Calculated properties

[DFT (PBE)] F3LiNa2 in P-3m1, biaxially strained by +1% in the (0001) plane (remark: without LO-TO splitting): highest optical phonon frequency at Γ = 468 1/cm
[DFT (PBE)] ordered Sn0.125Ge0.125Si0.75 in R3m, biaxially strained by +1.2% in the (0001) plane (remark: without LO-TO splitting): highest optical phonon frequency at Γ = 457 1/cm
[PET-OMAD-S (machine-learned potential)] hexagonal diamond Si in P63/mmc, +1.6% uniaxial deformation along [0001] (remark: without LO-TO splitting): highest optical phonon frequency at Γ = 497 1/cm; vs experiment: unstrained Si (4-layer polytype, P63/mmc): highest zone-centre phonon = 516 cm⁻¹ (powder, Raman at room temperature)
[vdW-DF-C09] CuAu-I ordered In0.5Ga0.5As in P-4m2 (remark: without LO-TO splitting): highest optical phonon frequency at Γ = 237 1/cm